Computed values

We ran DFT (r2SCAN) on AlCuTi2 (110) [Pmmm] (thickness t = 4.6 Å) and found that its mean distance to the nearest neighbour is 2.579 Å, its distance between the film's outermost nuclei is 3.297 Å and its shortest distance between two atoms is 2.524 Å. When the C(N) defect (site 4 of 8) in SiGe5N8 [Pm] (1 out of 16) is calculated with DFT (PBEsol), the substitution energy is 2.89 eV. We ran PET-OMat-S (machine-learned potential) on Ag2Sr (110) [Imma] (thickness t = 6.2 Å) and found that its surface energy is 0.63 J/m2. When a sheet of In3Ga3Se2Te4 [Cm] (2 layers) is calculated with r2SCAN+D3(BJ) (remark: doubtful), the ionization energy is 5.29 eV. We ran r2SCAN+D3(BJ) on a 2D slab of W2SSe3 [Pmn2_1] (3 ML) and found that its theoretical smallest direct gap is 1.177 eV. When α-quartz SiO2 [P3221] is calculated with vdW-DF, the volume is 12.6 Å³/atom. Experimentally, SiO2 (P3221) has a volume of 12.54 Å³/atom (diffraction). When Sr3P4 (010) [Fdd2] (thickness t = 8.6 Å) is calculated with hybrid DFT (HSE06), the theoretical band gap is 1.68 eV. When the (11-20) surface of NaCrSe2 [R-3m] (5.6 Å film) is calculated with SevenNet-l3i5 (machine-learned potential), the surface energy is 0.59 J/m2. When corundum-type In2O3 (0001) (thickness t = 7.3 Å) is calculated with DFT (PBE) (remark: doubtful: it includes the strain energy of another functional's geometry), the surface energy is 1.10 J/m2. We ran mBJ on Ag2S [Cmcm] (at a (001) biaxial strain of -2.4%) and found that its theoretical widest gap near the Fermi level is 1.899 eV and its theoretical gap between filled and empty levels is 1.899 eV. Measurements on unstrained Ag2S (P21/c) find a band gap of 1.1 eV (approximate). We ran DFT (PBEsol) on ZnAgCa [C2/m] and found that its volume is 21.1 Å³/atom. We ran PET-MAD-S 1.6 (machine-learned potential) on Au3AgMg4 [Im-3m] and found that its bulk modulus is 78 GPa.